When ZrRuN2 (R-3m) is calculated with optB88-vdW, the average volume per atom is 11 Å^3/atom. In the lab, unstrained BaPbO3 (Imma) shows a volume of 15.44 Å³/atom (diffraction). When barium lead oxide (BaPbO<sub>3</sub>) (No. 74) (uniaxial strain ε = -0.5% along [100]) is calculated with PBEsol, the average volume per atom is 16 Å^3/atom. When Sn<sub>2</sub>GeSi<sub>5</sub> (No. 160) is calculated with PBE, the average volume per atom is 25 Å^3/atom. We ran r²SCAN on NbSiCSn (No. 156) and found that its average volume per atom is 19 Å^3/atom. We ran PBEsol on indium gallium phosphide (InGaP<sub>2</sub>) (No. 156) ((0001) in-plane biaxial strain of -1.6%) and found that its average volume per atom is 22 Å^3/atom. When Ru2CuAl5 (Pmm2) is calculated with PBE, the average volume per atom is 14 Å^3/atom. We ran rigid-ion Morse (force field) on strontium zirconium titanium oxide (Sr<sub>3</sub>Zr<sub>2</sub>TiO<sub>9</sub>) (No. 65) and found that its average volume per atom is 14 Å^3/atom. When VAl intermetallic (No. 123) is calculated with PBE, the average volume per atom is 14 Å^3/atom.